Task: estimate the Hartree-Fock result for Cd5Se4Te [R3m].
Answer: volume 32.6 Å³/atom

Q: What does r²SCAN give for W7Cu [C2/m] (on the lattice of W7Ag)?
A: The electron-phonon coupling constant λ is 0.303 and the electrons' mean free path at 300 K is 9.900 nm.

Q: What does PBEsol give for cubic AgAuCaMg [F-43m, #216]?
A: The energy of formation is -0.46 eV/atom.

Q: What does PET-OMat-S (machine-learned potential) give for cubic AlNiAgMg [F-43m, #216] (remark: without LO-TO splitting)?
A: The top optical phonon is 284 cm-1.

Task: estimate the WC result for NiTe2 [Pnnm] (remark: doubtful: it includes the strain energy of another functional's geometry).
Answer: energy of formation -0.17 eV/atom
Experimentally, NiTe2 (P-3m1) has a formation enthalpy of -21 kcal/mol (298 K).

Task: estimate the PBEsol result for tetragonal SnScTe [P4/nmm, #129] (biaxially strained by +1% in the (001) plane, cell otherwise fixed).
Answer: lowest optical phonon at the zone centre (negative if imaginary) 41.02 cm⁻¹

Q: What does PBEsol give for Ra2Be4AsP3 [Amm2]?
A: The transverse speed of sound in a polycrystal is 2.942 km/s and the elastic Debye temperature is 365.0 K.

Task: estimate the LDA result for rhombohedral Zn2CdMgS4 [R3m, #160].
Answer: elastic Debye temperature 290.0 K

Task: estimate the r²SCAN result for PbSi4C3Ge2 [Cm].
Answer: density 5.425 g/cm³, mean distance to the nearest neighbour 2.023 Å, lattice constant a 11.32 Å, lattice constant b 3.505 Å, lattice constant c 8.725 Å and β of the conventional cell 117.7 °

Q: What does r²SCAN give for hexagonal LaCO3F [P-62m, #189]?
A: The energy of formation is -2.95 eV/atom.

Q: What does SG4 give for tetragonal Tl2GeS [I-42d, #122]?
A: The energy of formation is 0.12 eV/atom.

Q: What does r²SCAN give for InAl4SbAs4 [Imm2] (+1.5% biaxial strain in the (001) plane, other dimensions held) (remark: doubtful)?
A: The mean electronic relative permittivity is 9.559 and the long-wavelength refractive index (mean over directions) is 3.092.

Q: What does PBEsol give for Heusler Fe2MnSi (+3.6% [110]/[001] shear strain)?
A: The net moment is 0.75 μB/atom.
As measured, unstrained Fe2MnSi (Fm-3m) has a saturation moment per atom of 0.4625 μB (2 K, spontaneous magnetization).

Q: What does PBEsol give for trigonal TiCrSi3C5 [P3m1, #156] ((0001)-plane biaxial strain: -0.5%)?
A: The volume is 10.9 Å³/atom.

Q: What does revTPSS give for tetragonal K2CsTeH [P4/mmm, #123]?
A: The volume is 35.3 Å³/atom.

Q: What does RPA@r²SCAN give for tetragonal ScCdSe2 [P4/mmm, #123] (remark: doubtful: it includes the strain energy of another functional's geometry)?
A: The energy of formation is -1.16 eV/atom.